tetragonal CoIrW2 [P4/mmm] | PET-OMat-S (machine-learned potential) | E_form -0.11 eV atom⁻¹
zinc-blende CdSe | vdW-DF3-opt2 | bulk modulus B0 49 GPa; vs experiment: CdSe (wurtzite, P63mc): bulk modulus 53.7 GPa
3R-NbSe2 | HSE06+D3(BJ) | bulk modulus B0 60 GPa; vs experiment: NbSe2 (P63/mmc): bulk modulus 41 GPa
rock-salt PbSe [Fm-3m] | DFT (LDA) | GH 32.66 GPa | Hill Young's modulus EH 82.65 GPa | C11 152.4 GPa | C12 11.78 GPa | C44 18.43 GPa | Hill-averaged Poisson ratio 0.265; vs experiment: shear modulus 25.4 GPa, Young's modulus 64.3 GPa (polycrystal, resonant ultrasound spectroscopy), C11 123.7 GPa (rock salt, 298 K), C12 19.3 GPa (300 K), C44 15.9 GPa (rock salt, 298 K), Poisson's ratio 0.28
monoclinic CoMgPtSi2 [C2/m], 1/1 SL | PET-OMat-S (machine-learned potential) | E_form -0.48 eV atom⁻¹
monoclinic BaGe2Ni2Si2SrZn2 [P2], 2/2 SL | DFT-PBEsol | near-Fermi-level density of states (DOS, window half-width ≈ 0.4 eV) 0.495 states/eV per atom
AsCo2Te2, freestanding sheet, bilayer, one layer rotated by 180°, Te directly above Co | r²SCAN+rVV10 | workfunction 4.78 eV
trigonal AlScTe2 [P-3m1], 4/4 SL | DFT-HSE06 | volume 25.8 Å³ per atom
C15 NbCo2 [Fd-3m] | DFT-HSE06 (remark: doubtful: it includes the strain energy of another functional's geometry) | E_form 0.39 eV atom⁻¹; vs experiment: formation enthalpy -13.7 kcal/mol (298 K)
YOs2 [Fd-3m] | DFT-PBEsol | near-Fermi-level density of states (DOS, window half-width ≈ 0.4 eV) 0.982 states/eV per atom
hexagonal Bi2GeHf6 [P-6] | DFT-PBEsol | near-Fermi-level density of states (DOS, window half-width ≈ 0.4 eV) 0.673 states/eV per atom
hexagonal KNaSe4Yb2 [P-6m2], 1/1 SL | DFT-r2SCAN | volume 26.5 Å³ per atom
In [I4/mmm] | HSE12s | theoretical energy gap 0.00 eV; vs experiment: band gap 0 eV (a metal, no gap)
monoclinic Fe7HfZr [C2/m], 2/2 SL | PBEsol+DMFT | maximum long-time d-shell magnetic moment in the paramagnetic phase 1.330 μ_B | maximum equal-time d-shell moment 2.164 μ_B | effective mass enhancement 2.623
tetragonal Ru3Ti4W [P4/mmm] | HISS+SOC | near-Fermi-level density of states (DOS, window half-width ≈ 0.4 eV) 0.357 states/eV per atom
MgCo2Zn3SnSi [P3m1], 2 + 2 superlattice | DFT-PBEsol | volume 14.7 Å³ per atom
trigonal Cu2GdLuSi2 [P-3m1], 1/1 SL | DFT-PBEsol | near-Fermi-level density of states (DOS, window half-width ≈ 0.4 eV) 0.430 states/eV per atom | electron spin polarization in an energy window around EF 3.64 % | maximum local spin moment 6.819 μ_B
HSe2V, freestanding sheet, bilayer, one layer rotated by 180°, Se directly above H | DFT (LDA) | electron affinity χ 4.60 eV
orthorhombic Bi2Cs2Pd [Cmcm] | DFT-HSE06 | volume 42.4 Å³ per atom
4Hb-S2Ta [P63/mmc] | optB86b-vdW | near-Fermi-level density of states (DOS, window half-width ≈ 0.4 eV) 0.525 states/eV per atom
FrCsPtH2 [P4/mmm], 2 + 2 superlattice | vdW-DF2 | electron effective mass m* 0.43 m0
monoclinic HfSi4TiZr2 [Pm], 1/1 SL | DFT-r2SCAN | near-Fermi-level density of states (DOS, window half-width ≈ 0.4 eV) 0.311 states/eV per atom
hexagonal AgGa2HgO4 [P-6m2] | SevenNet-l3i5 (machine-learned potential) | bulk modulus B0 116 GPa
PdPtAuZn [P4/mmm], 1 + 1 superlattice | DFT-PBEsol | volume 15.0 Å³ per atom
tetragonal O8Si2SnZr [I-4], 1/1 SL | DFT-r2SCAN | median energy of optical excitations 10.30 eV
monoclinic HInS [Pm] | r²SCAN+D3(BJ) | electron effective mass m* 0.33 m0
trigonal HfP2Rh2 [P-3m1] | DFT-PBEsol | volume 15.3 Å³ per atom
hexagonal ordered Hf0.5Zr0.5B2 [P6/mmm], 1/1 SL | optB88-vdW | C33 436.8 GPa | C44 249.1 GPa | Hill-averaged Poisson ratio 0.141 | longitudinal acoustic velocity (polycrystalline average) 8.045 km s⁻¹ | polycrystalline transverse sound velocity 5.201 km s⁻¹ | θD from the mean sound velocity 785.0 K
Ti2Ni3 [I4/mmm] | DFT-PBEsol | near-Fermi-level density of states (DOS, window half-width ≈ 0.4 eV) 0.799 states/eV per atom
tetragonal BiHfSb [P4/nmm], 1/1 SL | DFT-HSE06 | near-Fermi-level density of states (DOS, window half-width ≈ 0.4 eV) 0.261 states/eV per atom | GH 34.42 GPa | Hill Young's modulus EH 91.07 GPa | C11 132.8 GPa | C13 39.74 GPa | C33 163.1 GPa
tetragonal ordered PbSe0.5S0.5 [P4/mmm], 1/1 SL | r²SCANh | volume 28.0 Å³ per atom
tetragonal Al2LaO6Y [P4/mmm], 1/1 SL | rSCAN (remark: doubtful) | hole eff. mass (directional harmonic avg.) 0.865 m0